Computed values

ScAlSi (space group P-62m) was studied in LDA, where its density of states within about 0.2 eV of the Fermi energy equals 0.441 states/eV per atom.
MgYPdGa (space group F-43m) was studied in r²SCAN, where its density of states within about 0.2 eV of the Fermi energy equals 0.468 states/eV per atom, its average Fermi velocity equals 6.696 10⁵ m/s, its free-carrier plasma energy averaged over all directions equals 5.583 eV and its directionally averaged resistivity–mean free path product equals 11.35 10⁻¹⁶ Ω m².
CsBaF<sub>3</sub> (space group R3c) was studied in PET-MAD-S 1.6 (machine-learned potential), where its shear modulus (VRH average) equals 6.04 GPa, its E<sub>VRH</sub> equals 16.97 GPa, its stiffness matrix element C11 equals 52.70 GPa, its stiffness matrix element C12 equals 35.42 GPa, its stiffness matrix element C13 equals 24.69 GPa and its stiffness matrix element C33 equals 26.92 GPa.
Within HISS+SOC, Mg<sub>2</sub>ScPd<sub>2</sub> (space group C2/m) (remark: doubtful: it relaxed to a cell whose proportions differ from the given one's by over 8%) is found to have a volume of 17.7 Å³/atom.
ordered YIn<sub>0.5</sub>Ga<sub>0.5</sub> (space group Amm2) was studied in HSE06 (remark: doubtful: it includes the strain energy of another functional's geometry), where its formation enthalpy equals -0.67 eV/atom.
Within r²SCAN, Ru2Ni4AlGe5 (space group I4/mmm) (remark: doubtful: the cell and its end members may not have kept one structure) is found to have an energy relative to the composition-weighted average of RuNi<sub>2</sub>Al<sub>3</sub> and RuNi<sub>2</sub>Ge<sub>3</sub> in their P4/mmm forms of -6.849 meV atom⁻¹.
Within r²SCAN, Cu2CaGeTe4 (space group I-42m) (-2.4% biaxial strain in the (100) plane) is found to have an energy relative to the unstrained structure of 3.971 meV atom⁻¹ and a mean in-plane stress σ<sub>∥</sub> (positive = tensile) of -0.879 GPa.
Within r²SCAN, AuAg4 (space group I4/m) (at 5 GPa) is found to have a cell parameter a of 6.393 angstrom, a lattice parameter c of 4.073 angstrom, a density ρ of 12.54 g/cm3, an average nearest-neighbor distance of 2.856 angstrom, a shortest bond length from Ag to its first coordination sphere of 2.856 angstrom and a maximum distance from Ag to its first-shell neighbors of 2.872 angstrom.
HfZrSe<sub>3</sub>Te (space group P3m1) (+1% biaxial strain in the (0001) plane) was studied in rVV10, where its minimum optical phonon frequency ω<sub>min</sub> at the Γ point (imaginary modes negative) equals 22.84 1/cm.
BaCaTi2O6 (space group R3) was studied in AK13, where its relative permittivity ε<sub>r</sub> (electronic contribution, averaged over directions) equals 4.410, its zero-frequency electronic refractive index (directional average) equals 2.100 and its optical anisotropy Δn (n<sub>e</sub> − n<sub>o</sub>) equals -0.236.
silicon phosphide (space group R-3m) was studied in evGW@r2SCAN, where its theoretical band-gap energy equals 1.21 eV. Measurements on SiP (Cmc21) find a band gap of 1.71 eV.
NaHTe (space group P21/m) was studied in r2SCAN50+SOC, where its volume equals 23.8 Å³/atom.
RuCo<sub>2</sub>GeSi<sub>2</sub> (space group P4mm) was studied in LDA (remark: doubtful), where its volume equals 11.3 Å³/atom.
ordered GeS<sub>0.4</sub>Se<sub>0.6</sub> (space group I4/mmm) was studied in HSE06 (remark: doubtful: the gap is so narrow that the bands may be inverted), where its conduction-band effective mass equals 0.14 m_e.
BeZnTe<sub>2</sub> (space group R3m) (+4.5% biaxial strain in the (0001) plane) was studied in DD-PBE0, where its theoretical band-gap energy equals 2.22 eV.
Within PBEsol, SrLaAsS (space group R3m) (+1.8% shear strain between [11-20] and [0001]) (remark: doubtful) is found to have a static dielectric constant ε<sub>0</sub> of 23.2.